Calculated properties

TiNbO4 in I-4m2, (100) surface, 5.9 Å film
functional: DFT (r2SCAN)
workfunction: 3.57 eV

Sc4GeTe7 in P-3m1, As_{Te} (site 4 of 4), on 1 of 21 sublattice sites
functional: r2SCAN+rVV10
substitution energy E_sub: 0.69 eV

HfZrTi2O8 in Pm, neutral Hf-on-Ti antisite (site 2 of 2), 24-atom cell
functional: DFT (PBEsol)
average displacement of first-nearest-neighbor atoms away from the defect site: 0.059 Å
maximum host-atom displacement Δr_max: 0.116 Å

CdAs (010) in Pbca, 11.7 Å thick film
functional: HSE06@PBE
theoretical lowest direct bandgap: 0.946 eV

WC-type molybdenum mononitride (11-20) in P-6m2, 8.6 Å thick film
functional: DFT (PBEsol)
D(E) averaged from about 0.2 eV below to about 0.2 eV above E_F: 0.607 states/eV per atom

Zr2MoRh3 in R-3m, neutral v_{Zr}, pure-element reservoirs, 24-atom supercell
functional: DFT (LDA)
remark: doubtful: it includes the strain energy of another functional's geometry
E_form: 3.82 eV

WCrS2Se2 in P3m1
functional: rev-vdW-DF2
cell length a: 3.181 Å
c lattice constant: 12.58 Å

rutile tungsten dioxide (100), 15.0 Å thick film
functional: DFT (PBE)
workfunction: 5.89 eV
expt.: WO2 (P21/c): work function = 4.95 eV

PtTe in R-3m, sheet, 2 layers
functional: DFT (PBE)
theoretical energy band gap: 0.00 eV
expt.: bulk PtTe (R-3m): band gap = 0 eV (a metal, no gap)

indium antimonide-I (110), 4.7 Å thick film
functional: revPBE
electron affinity: 3.60 eV
expt.: electron affinity = 4.59 eV (single crystal, (110) face, photoelectric threshold minus gap)

GeSiO4 in P21/c, (001) surface, 9.3 Å film
functional: DFT (PBEsol)
theoretical energy band gap: 2.60 eV

L10 titanium aluminide
functional: DFT (LDA)
D(E) averaged from about 0.2 eV below to about 0.2 eV above E_F: 0.897 states/eV per atom
mean carrier speed at the Fermi energy: 3.702 10⁵ m/s

In2AlSb3 in P3m1
functional: DFT (PBEsol)
V/N: 32.8 Å3/atom

1T-platinum diselenide in P-3m1, 2D sheet, N = 3 layers
functional: rev-vdW-DF2
cleavage energy E_cl: 0.42 J m-2

B2NP in R3m, (11-20) surface, 5.8 Å film
functional: PET-OMAD-S (machine-learned potential)
surface energy: 0.38 J m-2

TiZrSi2O8 in I-4
functional: HSEsol
theoretical energy band gap: 4.03 eV

Ti4CN in Cmmm
functional: DFT (r2SCAN)
D(E) averaged from about 0.2 eV below to about 0.2 eV above E_F: 0.524 states/eV per atom

Zn4Te3Se in P-43m
functional: DFT (PBE)
volumetric mass density: 5.365 g/cm^3
avg. NN distance r_NN: 2.583 Å
cell length a: 6.072 Å
Te–neighbour distance averaged over the 4 closest atoms: 2.662 Å
Se–neighbour distance averaged over the 4 closest atoms: 2.535 Å

SiGe (11-20) in R-3m, film thickness: 4.0 Å, termination: H
functional: DFT (PBE)
electron affinity: 2.97 eV

In2Sn (010) in C2/m, 8.4 Å thick film
functional: DFT (PBE)
remark: doubtful: the k-mesh, or the interpolation on it, may be too coarse
D(E) averaged from about 0.2 eV below to about 0.2 eV above E_F: 0.610 states/eV per atom

GeSi3 in P3m1, neutral v_{Ge} (site 3 of 4), calculated in a cell of 48 atoms
functional: r2SCAN+rVV10
remark: doubtful: the moment doesn't fit the electron count, so bands are partly filled on this k-mesh
total magnetic moment per cell: 0.500 μB
max. atomic spin moment m_s: 0.059 μB

ScZnInO4 in R3m, (11-20) surface, 5.1 Å film
functional: DFT (r2SCAN)
remark: doubtful: it includes the strain energy of another functional's geometry
surface energy: 1.29 J m-2

aluminum selenide in Cc, neutral v_{Se} (site 2 of 3), supercell size: 30 atoms, chemical potential limit: Al-rich
functional: DFT (PBEsol)
E_form: 1.90 eV

CoTi (110) in Pm-3m, 16.6 Å thick film
functional: RPBE
spin polarization ratio near the Fermi energy: 25.84 %
max. atomic spin moment m_s: 0.828 μB